Computed values

GGA-PBEsol gives Ba₂TiNbO₆ in #123 (at a pressure of 2.5 GPa) a volume of 12.9 Å³/atom.

PET-OMat-S (machine-learned potential) predicts that TiTaMo₄ in #38 ([001] axis strained uniaxially by +2.4%) has a volume of 16.3 Å³/atom.

GGA-PBEsol gives Li₇BiO₆ in #146 a volume of 9.8 Å³/atom.

PET-OMat-S (machine-learned potential) predicts that TaSiC₂ in #156 ((0001) plane strained biaxially by +2.4%) has a volume of 12.8 Å³/atom.

GGA-PBEsol predicts that HgCuAs in #129 (at a pressure of 3 GPa) has a volume of 17.3 Å³/atom.

PBE+U predicts that EuSrAl₂O₅ in #123 has a volume of 12.2 Å³/atom.

GGA-PBEsol gives tetragonal HfO₂ (at a pressure of 8 GPa) a volume of 10.4 Å³/atom. In the lab, HfO2 (P21/c) at ambient pressure shows a volume of 11.53 Å³/atom (diffraction).

PET-OMat-S (machine-learned potential) predicts that TaNbRu₂ in #123 ((100) plane strained biaxially by +3%) has a volume of 16.7 Å³/atom.

PET-MAD-S 1.6 (machine-learned potential) gives Cu in Fm-3m a volume of 11.5 Å³/atom. Measurements on Cu (Fm-3m) find a volume of 11.81 Å³/atom (diffraction).

GGA-PBEsol predicts that rutile SnO₂ ((001) plane strained biaxially by +3.6%) has a volume of 12.8 Å³/atom. In the lab, unstrained SnO2 (P42/mnm) shows a volume of 11.91 Å³/atom (diffraction).

rigid-ion Morse (force field) predicts that MgZnO₂ in #156 (P3m1 ordering, 33% unlike pairs) has a volume of 11.8 Å³/atom.

r2SCAN meta-GGA gives Nb₃WO₈ in #65 a volume of 11.6 Å³/atom.

GGA-PBE gives Ho₃Mn₁₁C₄ in #65 a volume of 12.2 Å³/atom.

GGA-PBE gives YbMg₂SbBi in #156 ([0001] axis strained uniaxially by -0.75%) a volume of 29.2 Å³/atom.

GGA-PBE predicts that GeSi3O8 in P321 (P321 order with 50% unlike pairs) has a volume of 16.7 Å³/atom.

GGA-PBE gives cubic Laves phase CaPt₂ a volume of 19.1 Å³/atom.